[GGA-PBE] orthorhombic BaCoSb in Pnma: E_form = -0.45 eV per atom
[GGA-PBE] orthorhombic As₄Ba₂Fe₃ in Ibam: E_form = -0.59 eV per atom
[SevenNet-l3i5 (machine-learned potential)] orthorhombic BaO₆SnTi₂ in Amm2: E_form = -2.67 eV per atom
[r²SCAN] orthorhombic Au₃Cu₃Sn₂ in Amm2: E_form = 0.03 eV per atom
[PET-OMat-S (machine-learned potential)] trigonal C₂HfSi in P3m1: E_form = -0.07 eV per atom
[LDA] tetragonal Ba₂O₉SrTi₃ in P4mm: E_form = -3.55 eV per atom
[MACE-MPA-0 (machine-learned potential)] orthorhombic AgCoPtRu in Pmmm: E_form = 0.37 eV per atom
[GGA-PBE] orthorhombic Si₂TaZr in Pmc2₁: E_form = -0.66 eV per atom
[rSCAN] Ag5AuSn2 in Pmm2 (remark: doubtful: it includes the strain energy of another functional's geometry): E_form = -0.01 eV per atom
[SevenNet-0 (machine-learned potential)] tetragonal GaLiO₆Zr₂ in P4/mmm: E_form = -2.11 eV per atom
[GGA-PBE] orthorhombic MoRu₃Si₃Zr₂ in Amm2 (remark: doubtful: it includes the strain energy of another functional's geometry): E_form = -0.73 eV per atom
[PET-OMat-S (machine-learned potential)] trigonal Ag₅CuSn₆ in P3̄m1: E_form = 0.03 eV per atom
[GGA-PBE] orthorhombic Ga₃NiSr in Cmcm: E_form = -0.44 eV per atom
[PET-OMat-S (machine-learned potential)] tetragonal B₂CoFe in I4̄m2: E_form = -0.37 eV per atom
[r²SCAN] cubic KO₃Ta: E_form = -2.93 eV per atom; vs experiment: formation enthalpy = -1408 kJ/mol (perovskite, powder, calorimetry)
[rSCAN] CdF₂, ultrathin sheet: E_form = -2.35 eV per atom
[r²SCAN] tetragonal Ga₂GeSe₂Te₂ in I4̄m2: E_form = -0.17 eV per atom
[GGA-PBE] tetragonal double perovskite GaO₆SbSr₂: E_form = -2.21 eV per atom
[GGA-PBEsol] orthorhombic CuLaO₄Sr in Cmcm: E_form = -2.35 eV per atom
[PET-OMat-S (machine-learned potential)] tetragonal In₂Te₅ in I4/m: E_form = -0.24 eV per atom; vs experiment: In2Te5 (phase not stated): formation enthalpy = -175.3 kJ/mol (298.15 K)
[GGA-PBEsol] trigonal CuMgO₂ in P3m1, 38% unlike-species pairs, P3m1 ordering: E_form = -1.62 eV per atom
[MACE-MPA-0 (machine-learned potential)] monoclinic ordered Ga₀.₅Al₀.₅As in Cm: E_form = -0.42 eV per atom
[GGA-PBE] hexagonal BiMn₂Sb in P6̄m2: E_form = 0.08 eV per atom
[PET-MAD-S 1.6 (machine-learned potential)] tetragonal H₄MgSr in P4/mmm: E_form = -0.31 eV per atom
[rev-vdW-DF2] hexagonal BN₂Sc in P6̄m2: E_form = 0.22 eV per atom
[PET-OMAD-S+D3(BJ) (machine-learned potential)] tetragonal ordered InAs₀.₅Sb₀.₅ in P4̄m2: E_form = -0.04 eV per atom
[PET-MAD-S 1.6 (machine-learned potential)] cubic Ag₂HgSi in F4̄3m: E_form = 0.42 eV per atom
[r²SCAN] monoclinic BeNa₂O₄Si in Pc (remark: doubtful: it includes the strain energy of another functional's geometry): E_form = -2.71 eV per atom
[GGA-PBEsol] orthorhombic CdNa₂Se₂ in Ibam: E_form = -0.85 eV per atom
[MS2] rhombohedral ordered ZnSe₀.₅Te₀.₅ in R3̄m (remark: doubtful: it includes the strain energy of another functional's geometry): E_form = -0.24 eV per atom
[r²SCAN] monoclinic CdHgS₃Zn in Cm: E_form = -0.65 eV per atom
[rev-vdW-DF2] trigonal Cd₂SeSnTe₂ in P3m1: E_form = -0.36 eV per atom